DFT results

At the GW (G0W0@PBE) level, half-Heusler TaFeSb (-1% (001) biaxial strain) shows a theoretical energy gap of 0.54 eV. In experiments on unstrained TaFeSb (F-43m), the band gap is 0.53 eV (room-temperature FTIR reflectance).